rVV10 gives hcp Al (+1% biaxial strain parallel to (0001), zero out-of-plane strain) (remark: without LO-TO splitting) a top zone-centre optical mode of 303 cm⁻¹.
MACE-MPA-0 (machine-learned potential) predicts that the Co-Ni-Cu compound CoNiCu2 (space group Pmm2) (remark: without LO-TO splitting) has a top zone-centre optical mode of 251 cm⁻¹.
PET-OMat-S+D3(BJ) (machine-learned potential) predicts that zinc tin oxide (ZnSnO2) (space group P4mm) (at a pressure of 2 GPa) (remark: without LO-TO splitting) has a top zone-centre optical mode of 527 cm⁻¹.
GGA-PBEsol predicts that K2NiF4-type Sr2ZrO4 (remark: without LO-TO splitting) has a top zone-centre optical mode of 599 cm⁻¹.
MACE-MPA-0 (machine-learned potential) predicts that potassium lanthanum ruthenium oxide (KLaRu2O6) (space group Imm2) (remark: without LO-TO splitting) has a top zone-centre optical mode of 579 cm⁻¹.
PET-MAD-S 1.6 (machine-learned potential) predicts that InGaAs2 (space group P3m1) (+1.5% biaxial strain in the (11-20) plane) (remark: without LO-TO splitting) has a top zone-centre optical mode of 234 cm⁻¹.
SevenNet-0 (machine-learned potential) predicts that chromium manganese arsenide (Cr2MnAs3) (space group P-3m1) (remark: without LO-TO splitting) has a top zone-centre optical mode of 234 cm⁻¹.
revPBE gives tungsten titanium oxide (WTiO4) (space group Cmmm) (remark: without LO-TO splitting) a top zone-centre optical mode of 639 cm⁻¹.
GGA-PBEsol gives zinc-blende ZnS (remark: without LO-TO splitting) a top zone-centre optical mode of 280 cm⁻¹. In the lab, it shows a highest zone-centre phonon of 278 cm⁻¹ (at 16 K, by Raman scattering).
r²SCAN+rVV10+SOC predicts that CuAu-ordered InGaSb2 (space group P-4m2) (remark: without LO-TO splitting) has a top zone-centre optical mode of 205 cm⁻¹.
SevenNet-l3i5+D3(BJ) (machine-learned potential) gives ordered LiGa0.5Al0.5Ge (space group R3m) ([11-20], [0001] shear strain component = +5.4%) (remark: without LO-TO splitting) a top zone-centre optical mode of 351 cm⁻¹.
PET-OMat-S (machine-learned potential) predicts that nickel tantalum silicide (Ni2TaSi) (space group P4mm) (remark: without LO-TO splitting) has a top zone-centre optical mode of 322 cm⁻¹.